{"compound": "InB₇P₈", "space_group": "Pmm2, orthorhombic", "system": "at 3 GPa", "method": "PBE+D3(BJ)", "volume [Å³ per atom]": 15.2}
{"compound": "ordered Hf₀.₇₅Zr₀.₂₅O₂", "space_group": "Amm2, orthorhombic", "system": "+1.6% uniaxial strain along [100]", "method": "PBEsol", "volume [Å³ per atom]": 11.0}
{"compound": "V4GaS8", "space_group": "F-43m", "method": "PBEsol", "volume [Å³ per atom]": 16.7, "experiment": "volume 17.34 Å³/atom (diffraction)"}
{"compound": "ordered Ge₀.₂Si₀.₈", "space_group": "R3m, rhombohedral", "system": "-0.75% biaxial strain in the (0001) plane", "method": "PET-MAD-S 1.6 (machine-learned potential)", "volume [Å³ per atom]": 20.4}